Computed values

EuMoBC (space group Pnma); PBE+U; enthalpy of formation 0.10 eV per atom
NiSi (space group Pmmn), +3.6% uniaxial strain along [010]; LDA; V/N 11.1 A^3/atom; vs experiment: unstrained NiSi (Pnma): volume 12.15 Å³/atom (diffraction)
Cu$_2$PbZrSe$_4$ (space group Pm, No. 6); HSEsol; calculated E$_g$ (direct) 0.705 eV
HfSnGe4Si2O16 (space group Cm), -3% biaxial strain in the (100) plane, other dimensions held; PBEsol; strain energy per atom 40.54 meV atom⁻¹; mean in-plane stress σ$_∥$ (positive = tensile) -23.11 GPa
GaAl$_2$N$_3$ (space group P6$_3$mc, No. 186), +3.6% shear deformation between [1$\bar{1}$00] and [0001]; PBE; hole eff. mass (directional harmonic avg.) 0.786 m_e; strain energy per atom 4.505 meV atom⁻¹; τ 3.629 GPa
In$_4$SbAs$_2$P (space group P$\bar{4}$2m, No. 111); PBE; density 5.195 g/cm³; average nearest-neighbor distance ⟨d$_{NN}$⟩ 2.666 Å; unit-cell parameter a 6.253 Å; lattice parameter c 6.227 Å; mean bond length between the In site and its 4 nearest neighbours 2.706 Å
rock-salt ZrC, (110) in-plane biaxial strain of +2.4%; PBE; density of electronic states g(E) within roughly 0.2 eV on either side of the Fermi level 0.155 states/eV per atom; average Fermi velocity 5.422 10⁵ m/s
SrAl$_2$TiO$_6$ (space group P4/mmm, No. 123), keeping the SrAl$_2$PbO$_6$ lattice; PBE; calculated E$_g$ (direct) 0.658 eV
BaTiO$_3$ (space group Amm2, No. 38), P = 9 GPa; PBE; unit-cell parameter a 3.956 Å; unit-cell parameter b 5.631 Å; lattice parameter c 5.642 Å; density 6.162 g/cm³; average nearest-neighbor distance ⟨d$_{NN}$⟩ 2.083 Å; d$_{min}$(O–first shell) 1.891 Å; vs experiment: BaTiO3 (Amm2): a = 3.986, b = 5.674, c = 5.69 Å (diffraction, on the paper's own axes); BaTiO3 (P4mm) at ambient pressure: density 6.08 g/cm³
orthorhombic NbPO$_5$ (space group Pnma, No. 62), under uniaxial strain of -1% in the [100] direction; PET-OMat-S+D3(BJ) (machine-learned potential); V/N 15.0 A^3/atom; vs experiment: unstrained NbPO5 (Pnma): volume 14.25 Å³/atom (diffraction)
baddeleyite-type TiO2 (space group P21/c); PET-MAD-S 1.6 (machine-learned potential); V/N 9.8 A^3/atom; vs experiment: volume 8.68 Å³/atom (diffraction)
TiSiC$_2$ (space group P3m1, No. 156); SevenNet-0 (machine-learned potential); Voigt–Reuss–Hill shear modulus 51.45 GPa; Young's modulus (Voigt–Reuss–Hill average) 143.0 GPa; elastic modulus C$_{11}$ 313.4 GPa; elastic modulus C$_{12}$ 158.4 GPa; elastic modulus C$_{13}$ 164.8 GPa; elastic modulus C$_{33}$ 350.6 GPa
NaAlAsI (space group Fmmm), -1% biaxial strain in the (010) plane; revPBE+D3; calculated electronic band gap 1.29 eV
Mn$_3$GaN (space group Pm$\bar{3}$m, No. 221); PBE; unit-cell parameter a 3.772 Å; density 7.687 g/cm³; average nearest-neighbor distance ⟨d$_{NN}$⟩ 2.043 Å; vs experiment: a = 3.888 Å (295 K)
HfZr$_3$C$_4$ (space group C2/m, No. 12), (010) in-plane biaxial strain of -3%; PBEsol; calculated electronic band gap 0.00 eV
Cd2SSe (space group P3m1), at 2 GPa; r²SCAN; V/N 26.3 A^3/atom